DFT results

With r²SCAN+rVV10, we obtain for CaBrCl (Pca21) an energy relative to competing phases of 30 meV/atom.
With r²SCAN+rVV10, we obtain for potassium hexafluoroarsenate(V) (R3̄, no. 148) a V/N of 14.4 Å^3/atom. When it is measured, the volume is 14.17 Å³/atom (291 K, diffraction).
With DFT (r2SCAN), we obtain for Y3Ni (Cmcm) a V/N of 26.9 Å^3/atom.
With hybrid DFT (HSE06), we obtain for K₂CoH₅ (potassium cobalt hydride) (P4/mmm, no. 123) a computed direct gap Eg^dir of 3.26 eV.
Calculations on rubidium metatitanate (Cmcm, no. 63) (gap: HSE06, wavelength: 589, thickness: 500) with DFT (r2SCAN) yield a computed Kane energy parameter of the lowest vertical band-to-band transition of 0.53 eV.
With DFT (r2SCAN), we obtain for RbCdScTe₃ (rubidium cadmium scandium telluride) (R3m, no. 160) a mass per unit volume of 4.97 g/cm³, an energy relative to competing phases of 24 meV/atom and a cohesive energy (E_coh) of 3.26 eV/atom.
With r²SCAN+D4, we obtain for AgSCN (C2/m) a mass per unit volume of 3.52 g/cm³ and an energy relative to competing phases of 321 meV/atom. When AgSCN (C2/c) is measured, the density is 3.746 g/cm³.
With hybrid DFT (HSE06), we obtain for RaPb₂F₆ (radium lead fluoride) (Immm, no. 71) (no spin) a computed direct gap Eg^dir of 6.26 eV and a mass per unit volume of 7.36 g/cm³.
With DFT (r2SCAN), we obtain for Na2CaTe2O8 (P2) a formation energy from the elements of -1.62 eV/atom.
Calculations on β-plumbous oxide (Pbcm, no. 57) (gap: HSE06, wavelength: 589, thickness: 500) with r²SCAN+rVV10 with independent particles and HSE06's gap, at long wavelengths yield an independent-particle refractive index in the long-wavelength limit of 2.46 and a static birefringence Δn (IPA) of 0.087. When it is measured, the refractive index is 2.61 (mineral optics) and the size of the birefringence is 0.2 (massicot, at 671 nm, greatest minus least index, Li light).
Calculations on delafossite CuRhO2 (R-3m) (temperature: 300) with Boltzmann equation in PET-MAD, on a structure that the potential relaxed and DFT didn't yield a MLIP-BTE ⟨κ_lat⟩ at 300 K of 48.58 W/m·K, a lattice thermal conductivity along the most conductive direction at 300 K from the Boltzmann transport equation with a machine-learned potential of 48.77 W/m·K, a phonon thermal conductivity κph in the direction where it is lowest, from the Boltzmann equation with an ML potential at 300 K of 48.2 W/m·K, a ratio of κL along the most conductive direction to that along the least conductive at 300 K (Boltzmann transport, ML interatomic potential) of 1.01, a MLIP-BTE average κ_lat at 300 K with no isotope scattering of 49.52 W/m·K and a mean relative phonon linewidth at 300 K (BTE, machine-learning potential) of 2.1 %.
Calculations on NbWO₆H (P1, no. 1) with hybrid DFT (HSE06) yield a computed E_gap of 3.40 eV.
Calculations on La2Ni2I (P-6m2) with DFT (r2SCAN) yield a V/N of 26.1 Å^3/atom.
With r²SCAN with spin-orbit coupling, we obtain for Ga₂Hg₃Te₅Br₂ (Amm2, no. 38) a r2SCAN spin splitting at the valence band maximum of 65 meV, a valence-band-edge Rashba constant calculated with r²SCAN of 1.64 eV Å, a proportion of spin along one axis at the top of the valence band (r2SCAN meta-GGA) of 96 %, an overall single-axis fraction of the VBM spin texture (r2SCAN) of 95 % and a conduction-band-edge spin splitting calculated with r²SCAN of 44 meV.
Calculations on intermetallic MgIn (P4/mmm, no. 123) with DFT (r2SCAN) yield a mass per unit volume of 5.09 g/cm³, an energy relative to competing phases of -10 meV/atom, a cohesive energy (E_coh) of 2.19 eV/atom and a D(EF) of 0.36 per eV per atom.
Calculations on Ta2SiTe2 (R3m) with r²SCAN+rVV10 yield a flat-surface absorptance averaged over the solar spectrum of 57 %, a LSPR quality factor −ε′/ε″ (λ = 633 nm) of 0.00, a reflectivity R(λ = 633 nm) of 43 %, a visible light transmittance of a film 10 nm thick of 43 %, a reflectance contrast between polarisations at 633 nm of 15 points and an intermediate-to-maximum principal plasma frequency ratio of 1.
With PBEsol, for the best-conducting or the mean polarisation, we obtain for CsPd5CdS2 (P4/mmm) (wavelength: 633, thickness: 10) a lowest plasmon energy (best-conducting or mean polarization) of 17.75 eV.
Calculations on intermetallic PdPt₂ (P6₃/mmc, no. 194) with DFT (r2SCAN) yield a formation energy from the elements of -0.01 eV/atom.
With DFT-PBEsol, we obtain for TiBeSi (titanium beryllium silicide) (P6₃/mmc, no. 194) a ρph(300 K) along the most conductive axis of 9.82 micro-ohm cm, a ratio of the resistivity along the least conductive direction to that along the most conductive of 1.54, a Ziman resistivity ρe-ph at T = 77 K of 1.02 micro-ohm cm, a relative temperature coefficient of the electron-phonon resistivity, d(ln ρ)/dT, at 300 K of 0.432 % per K, a Drude scattering time τ at 300 K of 32.3 fs and a Drude plasma frequency ωp from PBEsol of 3.44 eV.
With DFT (r2SCAN), we obtain for intermetallic OsGa₂ (I4/mmm, no. 139) a mass per unit volume of 12.97 g/cm³, an energy relative to competing phases of 88 meV/atom, a cohesive energy (E_coh) of 4.77 eV/atom and a D(EF) of 0.01 per eV per atom.
Calculations on CdHgSiSe₄ (I4̄, no. 82) with r²SCAN+rVV10 yield a formation energy from the elements of -0.50 eV/atom.
Calculations on TaMoS₄ (tantalum molybdenum sulfide) (P3m1, no. 156) with r²SCAN+rVV10 yield a formation energy from the elements of -1.07 eV/atom.
Calculations on gamma-diindium trisulfide with DFT (r2SCAN) yield an electron band mass of 0.32 mₑ.
With PBE0, we obtain for ScSiO₆P (P1, no. 1) a V/N of 15.2 Å^3/atom.
Calculations on Li₂US₃ (lithium uranium sulfide) (C2/m, no. 12) with DFT (r2SCAN) yield a V/N of 20.1 Å^3/atom.
Calculations on GaLiPo₂ (Pna2₁, no. 33) with r²SCAN+rVV10 yield a mass per unit volume of 6.32 g/cm³ and a cohesive energy (E_coh) of 2.86 eV/atom.
With the Bethe-Salpeter equation (on r²SCAN's bands), we obtain for KNaLi₁₂S₇ (potassium sodium lithium sulfide) (P6̄, no. 174) (gap: G0W0) an Eb^BSE (lowest singlet exciton) of 0.427 eV, an E(first bright exciton) − E(S1) of 0.000 meV, an energy of the first non-dark singlet exciton relative to the lowest singlet of 0.000 meV, a total oscillator strength of the lowest bright exciton of 0.78 per nm³, an oscillator strength f of the lowest-energy bright exciton, maximized over light polarization of 2.3 per nm³ and a ΔEST of 50.2 meV.
With r²SCAN, for the best-conducting or the mean polarisation, we obtain for PdGe (P213) a lowest plasmon energy (best-conducting or mean polarization) of 17.35 eV.
With hybrid DFT (HSE06), we obtain for TlCuBe₂Te₄ (thallium copper beryllium telluride) (I4̄2m, no. 121) a computed direct gap Eg^dir of 1.15 eV.
Calculations on KCuTe (potassium copper telluride) (P6₃/mmc, no. 194) with r²SCAN+rVV10 yield a computed Kane energy parameter of the lowest vertical band-to-band transition of 5.22 eV.
With DFT (r2SCAN), we obtain for UPbO₂F₄ (P3̄m1, no. 164) a V/N of 17.5 Å^3/atom.
Calculations on Li2GeF6 (P321) with DFT (r2SCAN) yield a net magnetization of 0.00 μB per atom.